Ba7Sn(BO3)6 (R-3): theory against experiment

Volume
- calculated, DFT (r2SCAN): 14.89 Å³/atom
- experiment: 14.82 Å³/atom (293 K, diffraction)